r2SCAN run on Cu6Mg6Ca in P6/mmm, neutral Mg-site vacancy (14-fold site), 39-site supercell, all Δμ = 0 relative to the elemental phases (remark: doubtful) finished: formation energy = 0.3 eV
PBEsol run on HfCoAs in Pnma finished: electronic density of states near the Fermi level (within about 0.4 eV) = 0.439 states/eV per atom
HSEsol run on Cu3YP2 (001) in C2/m, slab thickness = 12.7 Å finished: theoretical E_gap = 0.0 eV
PET-OMat-S (machine-learned potential) run on VPd5 in Cmmm finished: bulk modulus B = 173 GPa
r2SCAN run on SnIn2MgAs4 in I-42m, Pb atom occupying an In lattice site, on 1 of 10 sublattice sites finished: lattice parameter a = 6.124 Å, cell parameter along the c axis = 12.12 Å, average distance from the dopant site to its 4 nearest neighbors = 2.794 Å, relative change in volume per atom = 1.252 %
PET-OMAD-S (machine-learned potential) run on PdLaSi (110) in I4_1md, slab thickness = 12.0 Å finished: specific surface energy = 1.0 J/m2
r2SCAN run on PdCo5 (110) in P4/mmm, slab thickness = 7.2 Å (remark: doubtful: it includes the strain energy of another functional's geometry) finished: specific surface energy = 2.1 J/m2
PBEsol+DMFT run on SrNiZnGe2 in F222 finished: maximum long-time d-shell magnetic moment in the paramagnetic phase = 0.070 Bohr magnetons, max. d-shell μ_inst = 0.955 Bohr magnetons, QP mass enhancement = 1.191
HSE06 run on GaPdSc (11-20) in P-6m2, slab thickness = 10.9 Å (remark: doubtful: it includes the strain energy of another functional's geometry) finished: specific surface energy = 1.6 J/m2
PBEsol run on β′-MoO3, La atom occupying a Mo lattice site (site 2 of 2), on 1 of 8 sublattice sites finished: net spin magnetic moment per cell = 3 Bohr magnetons, maximum site-projected spin moment = 0.745 Bohr magnetons
PBEsol run on Bi2Sr2O2S3 in C2/m (remark: without LO-TO splitting) finished: highest phonon wavenumber at q = 0 (without LO–TO splitting) = 560 cm-1
HSE06 run on U2N2Te (101) in I4/mmm, slab thickness = 3.7 Å finished: maximum site-projected spin moment = 1.525 Bohr magnetons
HISS+SOC run on ordered Cd0.2Zn0.8S0.6Te0.4 (010) in Imm2, slab thickness = 6.1 Å finished: theoretical E_gap = 2.0 eV
LDA run on anti-K2NiF4-type K4OBr2 finished: formation energy from the elements = -1.7 eV per atom
r²SCAN+rVV10 run on ordered Hf0.5Ti1.5Pd in P4mm, neutral Hf-on-Ti antisite (site 1 of 3), supercell of 24 atoms finished: electronic density of states near the Fermi level (within about 0.4 eV) = 0.667 states/eV per atom
HSE06 run on ordered AgInTe1.5Se0.5 in C2 finished: theoretical E_gap = 1.0 eV
r2SCAN run on HgCd5S5Se in Pm finished: formation energy from the elements = -0.7 eV per atom
PBEsol run on Hf2AlN in R-3m, (11-20) surface, 7.9 Å film finished: vacuum work function = 3.5 eV
HISS+SOC run on NbScO4 in C2/m finished: theoretical E_gap = 5.7 eV; vs experimental value: NbScO4 (monoclinic wolframite-type, P2/c): band gap = 4.8 eV (powder, UV-vis diffuse reflectance)
TASK run on K2SrSnCl6 in R3, neutral Li interstitial, 30-atom cell finished: net spin magnetic moment per cell = 1 Bohr magnetons, maximum site-projected spin moment = 0.417 Bohr magnetons
r²SCAN+SOC run on Sn4Ni3 in R-3m, neutral Sn-site vacancy (10-fold site), Sn-rich case, periodic cell with 28 atoms (remark: doubtful: it includes the strain energy of another functional's geometry) finished: formation energy = 1.4 eV
PBEsol run on CuTaTi (100) in P4/nmm, slab thickness = 6.4 Å finished: electronic density of states near the Fermi level (within about 0.2 eV) = 1.039 states/eV per atom
MS0 run on V6Ge2P in P31m, neutral O interstitial, supercell of 27 atoms finished: electronic density of states near the Fermi level (within about 0.4 eV) = 0.700 states/eV per atom
LDA run on ordered W0.4Mo0.6Se2, S atom occupying a Se lattice site (site 2 of 5) in a sheet, on 1 of 20 sublattice sites finished: E_vac − E_VBM = 5.7 eV